First-principles data

Compound & Space group & System & expt. & Functional & Result \\
\hline
SnO2 & P42/nmc & - & SnO2 (P42/mnm): volume 11.92 Å³/atom (diffraction) & PW91 & volume 11.8 Å³ per atom \\
Ta$_2$NbN$_3$ & Imm2 & +3.6% uniaxial strain along [001] & - & DFT-PBEsol & lattice constant a 2.902 Å; lattice constant b 17.12 Å; lattice constant c 5.256 Å; density 12.63 g/cm³; mean distance to the nearest neighbour 2.216 Å; shortest distance from Nb to its first shell of neighbours 2.221 Å \\
Mn$_6$AuAlC$_2$ & P4/mmm & - & - & DFT-PBE & magnetic moment 1.13 μB per atom \\
TaNb$_2$CN$_2$ & Immm & +1% uniaxial strain along [010] & - & DFT-PBEsol & lattice constant a 3.113 Å; lattice constant b 4.442 Å; lattice constant c 9.337 Å; density 10.46 g/cm³; mean distance to the nearest neighbour 2.177 Å; shortest distance from C to its first shell of neighbours 2.165 Å \\
Zr$_4$TiN$_5$ & R-3m & -0.5% biaxial strain in the (0001) plane & - & DFT-PBEsol & density of states within about 0.2 eV of the Fermi level 0.344 states/eV per atom; energy relative to the unstrained cell 0.943 meV/atom; mean in-plane stress, positive in tension -2.459 GPa \\
HfZrS$_4$ & P-3m1 & at 4 GPa & - & PBE+D3(BJ) & theoretical band gap 0.29 eV \\
Sr$_2$SnTiO$_6$ & Fm-3m & - & - & MACE-MPA-0 (machine-learned potential) & volume 13.0 Å³ per atom \\
β-indium(III) iodide & - & +3% biaxial strain in the (001) plane & - & r2SCAN+D3(BJ) & energy relative to the unstrained cell 2.262 meV/atom; mean in-plane stress, positive in tension 0.258 GPa \\